Task: estimate the TPSSh result for Na2SrSnBr6 (space group R3).
Answer: calculated E_g (direct) 4.217 eV

Q: What does LDA give for PbMgSnSe3 (space group Imm2, #44)?
A: The calculated E_g (direct) is 0.692 eV.

Q: What does r²SCAN give for Zn7S2Se2Te3 (space group R3m)?
A: The calculated E_g (direct) is 0.823 eV.

Task: estimate the LDA+U result for CuPN2 (space group I-42d).
Answer: calculated E_g (direct) 2.702 eV

Task: estimate the r²SCAN result for hexagonal K3As.
Answer: calculated E_g (direct) 0.589 eV

Task: estimate the LDA result for monoclinic Ag2CO3 ((010) biaxial strain, ε_∥ = +1.5%, ε_⊥ = 0).
Answer: calculated E_g (direct) 1.087 eV

Task: estimate the HISS result for Zr3GeO8 (space group I-42m).
Answer: calculated E_g (direct) 6.848 eV

Task: estimate the PBE0 result for LiVOsGe (space group F-43m, #216).
Answer: calculated E_g (direct) 2.233 eV

Experiment gives unstrained CuInSSe (alloy, I-42d) a band gap of 1.2 eV.
Q: What does B3PW91 give for CuInSSe (space group I212121) (-2.25% uniaxial strain along [001], other dimensions held)?
A: The calculated E_g (direct) is 1.322 eV, the strain energy per atom is 3.556 meV/atom and the applied uniaxial stress (σ > 0 for tension) is -1.330 GPa.

Q: What does revPBE0+SOC give for InGa5ScP7 (space group R3m, #160)?
A: The calculated E_g (direct) is 2.676 eV.

When Mg0.25Zn0.75Te (alloy, F-43m) is measured, the band gap is 2.4 eV (UV-vis-NIR transmittance).
Q: What does LDA give for ordered Mg0.25Zn0.75Te (space group P3m1, #156)?
A: The calculated E_g (direct) is 1.352 eV.

Q: What does rVV10 give for InGaSe2I2 (space group Cm, #8) (ε_biax = +1.5% in the (010) plane)?
A: The calculated E_g (direct) is 0.704 eV.

Measurements on AgGaS2 (I-42d) find a band gap of 2.75 eV (chalcopyrite).
Q: What does LDA+SOC give for chalcopyrite AgGaS2?
A: The calculated E_g (direct) is 0.869 eV.

Q: What does r²SCAN give for KNa4CuO2Se (space group P4/mmm, #123)?
A: The calculated E_g (direct) is 2.013 eV.

Measurements on Ba2BiNbO6 (double perovskite, R-3) find a smallest direct gap of 3.24 eV (film, UV-vis transmission and reflection).
Task: estimate the HLE17 result for Ba2BiNbO6 (space group R-3).
Answer: calculated E_g (direct) 2.593 eV

Q: What does DD-r2SCANH give for CdZn4O5 (space group R3m) (+2% biaxial strain in the (0001) plane)?
A: The calculated E_g (direct) is 2.255 eV.

Task: estimate the r²SCAN result for RbICl2 (space group P63/mmc, #194).
Answer: calculated E_g (direct) 2.542 eV

Q: What does DD-r2SCANH give for BaZnOPo (space group P63mc)?
A: The calculated E_g (direct) is 2.241 eV.

Task: estimate the DD-r2SCANH result for ScGaN2 (space group Cm) (+1% uniaxial strain along [010]).
Answer: calculated E_g (direct) 3.302 eV

Measurements on unstrained AgInTe2 (I-42d) find a smallest direct gap of 1.12 eV (300 K, absorption).
Q: What does evGW0@r2SCAN give for AgInTe2 (space group I-42m, #121) (ε_biax = +0.5% in the (110) plane)?
A: The calculated E_g (direct) is 1.946 eV.

In experiments on unstrained ZrSe2 (P-3m1), the smallest direct gap is 1.61 eV.
Task: estimate the r2SCAN+rVV10 result for ZrSe2 (space group R-3m, #166) (in the ZrS2 lattice) (remark: doubtful: the gap is so narrow that the bands may be crossed or inverted).
Answer: calculated E_g (direct) 1.032 eV

Q: What does PBEsol give for Rb2CsKAg4Te4 (space group C2/m, #12)?
A: The calculated E_g (direct) is 0.446 eV.

Q: What does HSE06 give for BaCa3Te4 (space group P4/mmm)?
A: The calculated E_g (direct) is 2.224 eV.

Task: estimate the QSGW result for TaO2H (space group R3m, #160).
Answer: calculated E_g (direct) 5.816 eV

Q: What does r2SCANh give for ordered In0.75Ga0.25Sb (space group Amm2, #38)?
A: The calculated E_g (direct) is 0.294 eV.

Q: What does WC give for ScPO4 (space group Cmmm, #65) (in the ScSbO4 lattice) (remark: doubtful: the gap is so narrow that the bands may be crossed or inverted)?
A: The calculated E_g (direct) is 0.132 eV.

Q: What does PBE0 give for MgZnHg4Se4Te2 (space group Cm, #8) (4 GPa)?
A: The calculated E_g (direct) is 1.577 eV.

Q: What does r2SCAN+rVV10 give for BSeCl (space group Amm2, #38)?
A: The calculated E_g (direct) is 2.231 eV.

Task: estimate the PBEsol result for Cu2GaAlSeS3 (space group P1).
Answer: calculated E_g (direct) 1.032 eV

Q: What does HSE06 give for Ba2ZnF6 (space group P-3m1) (-1.5% uniaxial strain along [0001])?
A: The calculated E_g (direct) is 8.379 eV.

Task: estimate the HSE06 result for InGaAl2N4 (space group R-3m, #166).
Answer: calculated E_g (direct) 3.811 eV

Q: What does HSE06 give for RbBa2TaO5 (space group Immm)?
A: The calculated E_g (direct) is 4.828 eV.